Task: estimate the PBEsol result for PdMg [R3̄m, No. 166].
Answer: atomic volume 16.1 Å³ per atom
As measured, PdMg (Pm-3m) has a volume of 15.78 Å³/atom (diffraction).

Task: estimate the CHGNet 0.3.0 (machine-learned potential) result for RbMnBi [P4/nmm, No. 129].
Answer: atomic volume 36.4 Å³ per atom

Task: estimate the SevenNet-l3i5 (machine-learned potential) result for Hf₃NbFe₈ [P3m1, No. 156] (uniaxial [0001] strain of -0.8%).
Answer: atomic volume 13.9 Å³ per atom

Task: estimate the MACE-MPA-0 (machine-learned potential) result for ordered Cd₀.₂₅Zn₀.₇₅O [Cm, No. 8].
Answer: atomic volume 13.5 Å³ per atom

Q: What does RPBE give for zinc-blende ZnTe (uniaxial [001] strain of +0.8%)?
A: The atomic volume is 30.6 Å³ per atom.
In experiments on unstrained ZnTe (F-43m), the volume is 28.08 Å³/atom (diffraction).

Q: What does LDA give for Hg₂AsF [R3̄m, No. 166] (under 10 GPa)?
A: The atomic volume is 16.0 Å³ per atom.

Task: estimate the vdW-DF-cx result for α-ZrSi [Pnma].
Answer: atomic volume 17.5 Å³ per atom
Experiment gives ZrSi (Pnma) a volume of 17.41 Å³/atom (diffraction).

Q: What does PET-OMAD-S (machine-learned potential) give for Hf₂Ta₅N₇ [C2/m, No. 12]?
A: The atomic volume is 10.7 Å³ per atom.